Compound	Symmetry	System	Functional	Remark	Result	experiment
SrCoIrGe$_{2}$	No. 22	-	r2SCAN meta-GGA	-	lattice parameter a 5.800 Å; length of lattice vector b 5.801 Å; cell parameter along the c axis 10.91 Å; volumetric mass density 8.757 g cm⁻³; mean distance to the closest neighbouring atom 2.574 Å; average distance d$_{avg}$ from Co to the 4 nearest atoms 2.404 Å	-
Ca$_{3}$Pt$_{7}$Al$_{2}$	No. 12	-	AM05	-	near-Fermi-level density of states (DOS, window half-width ≈ 0.4 eV) 0.434 states/eV per atom	-
Mg15ReC24	Cm	-	MS1	doubtful: the moment doesn't fit the electron count, so bands are partly filled on this k-mesh	calculated E$_{LUMO}$ − E$_{HOMO}$ 0.000 eV	-
CdI2	-	sheet	HISS	-	E$_{vac}$ − E$_{VBM}$ 7.37 eV	-
Mg$_{2}$TiIr$_{5}$B$_{2}$	No. 127	titanium-site tantalum (Ta$_{\mathrm{Ti}}$), 1 in 4	DFT (PBEsol)	doubtful	ΔE$_{sub}$ 0.67 eV	-
(100) AuTlS$_{2}$ surface	No. 127	11.1 Å film	vdW-DF3-opt2	-	vacuum work function 5.26 eV	-
LaRhSn$_{2}$	No. 166	rhodium-site palladium (Pd$_{\mathrm{Rh}}$), 1 in 8	DFT (PBEsol)	-	near-Fermi-level density of states (DOS, window half-width ≈ 0.4 eV) 0.499 states/eV per atom	-
KHfO$_{3}$	No. 12	-	MACE-MPA-0+D3(BJ) (machine-learned potential)	-	bulk modulus B$_{0}$ 100 GPa	-
Cs3K2AgSb2	R-3m	(11-20) surface, 9.3 Å film	r2SCAN meta-GGA	-	mean distance to the closest neighbouring atom 3.230 Å; film thickness t from the outermost nuclear positions 6.615 Å; shortest interatomic distance 2.686 Å	-
Sr$_{3}$La$_{4}$O$_{9}$	No. 146	neutral strontium antisite on the lanthanum site (Sr$_{\mathrm{La}}$) (site 2 of 4), 32-atom cell	HSE06 hybrid DFT	doubtful: the k-mesh, or the interpolation on it, may be too coarse	calculated width of the largest electronic gap close to E$_{F}$ 4.338 eV	-
Ti$_{5}$Ru$_{4}$Pd	No. 123	neutral vacancy on the palladium sublattice (V$_{\mathrm{Pd}}$), 40-atom cell, from the pure elements	DFT (PBEsol)	-	ΔE$_{f}$ 1.80 eV	-
LiBa$_{4}$Bi$_{3}$O$_{12}$	No. 229	-	MACE-MPA-0+D3(BJ) (machine-learned potential)	-	ΔH$_{f}$ -2.04 eV/atom	-
K$_{2}$TiBrCl$_{5}$	No. 107	-	DFT (PBEsol)	-	ΔH$_{f}$ -1.82 eV/atom	-
TaRu3Si2	P4/mmm	-	r2SCAN+D3(BJ)	-	mean atomic volume 13.3 Å³ per atom	-
W2N3	P63/mmc	sheet, 3 layers	optB88-vdW	-	near-Fermi-level density of states (DOS, window half-width ≈ 0.2 eV) 0.399 states/eV per atom	-
Sr$_{2}$Pt$_{4}$Ga$_{3}$Sb	No. 115	-	r2SCAN+rVV10	-	near-Fermi-level density of states (DOS, window half-width ≈ 0.4 eV) 0.385 states/eV per atom	-
NaClF$_{2}$	No. 166	-	PET-MAD-S 1.6+D3(BJ) (machine-learned potential)	-	ΔH$_{f}$ -1.77 eV/atom	-
(110) ZnTe surface	No. 216	12.8 Å film	LAK	-	electron affinity (EA) 3.10 eV	ZnTe (F-43m): electron affinity 3.53 eV
L12 MnNi3	Pm-3m	Re substituting for Ni, 1 in 24	mBEEF	doubtful: it includes the strain energy of another functional's geometry	ΔE$_{sub}$ 1.09 eV	-
TaNb$_{2}$Mo$_{3}$	No. 51	neutral tantalum antisite on the niobium site (Ta$_{\mathrm{Nb}}$) (next to 4 Mo and 4 Nb), 24-atom cell, from the pure elements	PET-MAD-S 1.6 (machine-learned potential)	-	ΔE$_{f}$ -0.11 eV	-
Y$_{5}$Ir$_{2}$O$_{12}$	No. 12	-	SevenNet-0 (machine-learned potential)	-	isotropic shear modulus μ (Hill approximation) 50.51 GPa; Hill-averaged Young's modulus 134.4 GPa; Poisson's ratio (Voigt–Reuss–Hill average) 0.330; v$_{L}$ (polycrystal) 5.487 km/s; polycrystalline transverse sound velocity 2.762 km/s; Debye temperature from elastic constants 387.5 K	-
Ti$_{3}$WSi$_{8}$	No. 21	neutral vacancy on the silicon sublattice (V$_{\mathrm{Si}}$) (next to 5 Si, 4 Ti and 1 W), 24-atom cell	r2SCAN meta-GGA	-	average outward movement of the atoms coordinating the defect site -0.016 Å; largest displacement of a host atom 0.089 Å	-
In$_{3}$GaAsSb$_{3}$	No. 160	-	HSE06 hybrid DFT	-	calculated band gap E$_{g}$ 0.00 eV	-
1T-NbSe2	P-3m1	Y substituting for Nb, 1 in 9	r2SCAN+rVV10	-	near-Fermi-level density of states (DOS, window half-width ≈ 0.4 eV) 0.518 states/eV per atom	-